| compound | symmetry | system | functional | remark | result | lab value |
|---|---|---|---|---|---|---|
| monoclinic Se4SnTa | P2/m | neutral V_Se (next to 1 Sn and 2 Ta), 24-atom simulation cell, with respect to the elemental phases | PBE+D3(BJ) | - | formation energy 1.76 eV | - |
| tetragonal lanthanum oxide chloride | - | - | PBE | - | static dielectric constant ε_0 17.8 | LaOCl (P4/nmm): static permittivity 10.8 (nanostructure, along c) |
| trigonal Ge5SiSn2 | P3m1 | In_Sn (next to 1 Ge and 3 Si), with 25% indium | rSCAN | doubtful: the smearing may have much effect on the result | total spin magnetic moment of the cell 0.017 μB; largest local magnetic moment (spin contribution) 0.004 μB | - |
| rocksalt calcium monoselenide | - | Cu_Ca, 1-in-16 replacement | LDA | - | substitutional energy 5.74 eV | - |
| zinc-blende CdTe | F-43m | (110) surface, 7.0 Å film | revPBE+D3(BJ) | - | valence band maximum below the vacuum level 5.20 eV | ionisation energy 5.8 eV ((110) face) |
| InGaBi2 | P42/nmc | (001) surface, 19.7 Å film | PBE | - | average nearest-neighbour interatomic distance 3.039 angstrom; slab thickness between the outermost nuclei 18.44 angstrom; minimum distance between any two atoms 2.989 angstrom | - |
| TaNbSb2 | Imm2 | (010) surface, 5.6 Å film | PBEsol | - | surface energy 1.80 J m⁻² | - |
| tetragonal N2TaTi2W(110) | P4mm | 4.3 Å slab | PBEsol | - | surface energy 1.74 J m⁻² | - |
| Si5GeN8 | Pm | neutral F interstitial, 28-atom cell, from the pure elements | r2SCAN | doubtful | formation energy -0.23 eV | - |
| orthorhombic AuCuSn2(010) | Pnnm | 3.6 Å slab | PBEsol | - | calculated electronic band gap 0.00 eV | - |
| trigonal Co3Fe3Ni2Pd | P31m | - | PBEsol | - | cell volume per atom 11.2 Å^3/atom | - |
| cubic AlN4Sc3 | Pm-3m | - | PET-OMAD-S+D3(BJ) (machine-learned potential) | - | bulk modulus B_0 221 GPa | - |
| LiInAsCl | R3m | - | HSE06@PBE | - | calculated widest band gap in the vicinity of the Fermi level 1.565 eV; calculated HOMO-LUMO energy gap ΔE_HL 1.565 eV | - |
| orthorhombic GeSiZr(110) | F222 | 8.9 Å slab | PBEsol | - | DOS near E_F (about ±0.4 eV) 0.580 states/eV per atom | - |
| Se4SnTi | - | Bi_Se (next to 1 Sn and 2 Ti) in a sheet, with 6.25% bismuth | PBE | - | DOS near E_F (about ±0.4 eV) 0.321 states/eV per atom | - |
| triclinic As2Ga5InP4 | P1 | - | PBEsol | - | average electron effective mass 0.11 m_e | - |
| rhombohedral CdSeTeZn | R3m | - | PBE | - | cell volume per atom 29.4 Å^3/atom | - |
| orthorhombic Cu4In3Sn | Pmm2 | - | PBEsol | - | calculated electronic band gap 0.00 eV | - |
| rhombohedral AgClGaSb | R3m | - | PBE+rVV10L | - | calculated lowest direct bandgap 0.333 eV | - |
| trigonal CuPtSn2(11-20) | P-3m1 | 4.1 Å slab | PBEsol | - | average nearest-neighbour interatomic distance 2.628 angstrom; slab thickness between the outermost nuclei 2.901 angstrom; minimum distance between any two atoms 2.614 angstrom | - |
| cubic Cd3S4Zn | P-43m | Li_Zn, 1-in-4 replacement | r2SCAN | - | cell parameter a 5.763 angstrom; average distance from the dopant site to its 4 nearest neighbors 2.429 angstrom; per-atom volume change ΔV/V_0 0.137 % | - |
| hexagonal FeGeHf | P-62m | - | PBEsol | - | DOS near E_F (about ±0.2 eV) 0.596 states/eV per atom | - |
| ZrP2 | Pnma | (010) surface, 5.2 Å film | PBEsol | - | surface energy 1.47 J m⁻² | - |
| tetragonal ditantalum boride | I4/mcm | - | PBEsol | - | DOS near E_F (about ±0.4 eV) 0.450 states/eV per atom | - |